DFT results

crystal, space group, case, experiment, theory, remark, result
Ba2TiVO6, P4/mmm, uniaxial [001] strain of +1%, -, SevenNet-0 (machine-learned potential), -, volume per atom 13.0 Å^3/atom
Fe7Co5Ni2, P2/m, -, -, EAM (force field), -, volume per atom 11.4 Å^3/atom
RhCo, Imma, -, -, GGA-PBEsol, doubtful, computed VBM–CBM gap 0.00 eV
hexagonal cadmium selenide, -, +1.2% isotropic strain within the (0001) plane, -, r²SCAN, -, minimum optical phonon frequency ω_min at the Γ point (imaginary modes negative) 35.06 1/cm
Ag2HgI4 (silver mercury iodide), I-4, -, volume 36.01 Å³/atom (diffraction), r²SCAN, -, volume per atom 38.1 Å^3/atom
cubic barium stannate, Pm-3m, -2% isotropic strain within the (111) plane, "unstrained BaSnO3 (Pm-3m): density 7.24 g/cm³; unstrained BaSnO3 (cubic perovskite, Pm-3m): a = 4.112 Å", GGA-PBEsol, -, cell parameter a 4.087 angstrom; ρ 7.401 g/cm³; mean nearest-neighbour distance 2.206 angstrom; shortest Sn nearest-neighbour distance 2.043 angstrom; longest center-to-vertex distance in the Sn coordination polyhedron 2.043 angstrom; relative change in the (111) interplanar spacing 1.321 %
VRh3, Pm-3m, "+2.4% uniaxial strain along [001], other dimensions held", -, GGA-PBEsol, -, density of states within about 0.2 eV of the Fermi energy 0.634 states/eV per atom; Fermi-surface average of vF 4.606 10⁵ m/s; energy relative to the unstrained structure 10.15 meV atom⁻¹; uniaxial normal stress (compression negative) 10.22 GPa
GeSi7, Amm2, uniaxial [001] strain of -0.5%, -, HSE, -, computed VBM–CBM gap 1.11 eV
Pb2TiHfO6, Pmm2, -2% biaxial strain in the (001) plane, -, DFT-LDA, doubtful, mh* (harmonic average over directions) 0.453 m_0
TlBi, P4/mmm, -, -, SevenNet-l3i5 (machine-learned potential), doubtful: it relaxed to a cell whose proportions differ from the given one's by over 8%, heat of formation -0.02 eV atom⁻¹
Ge5As3, P4/mmm, "ordering with P4/mmm symmetry, 42% of pairs unlike", -, PET-OMAD-S (machine-learned potential), -, heat of formation 0.11 eV atom⁻¹
GeS, -, sheet, -, BLYP, -, minimum optical phonon frequency ω_min at the Γ point (imaginary modes negative) 84.96 1/cm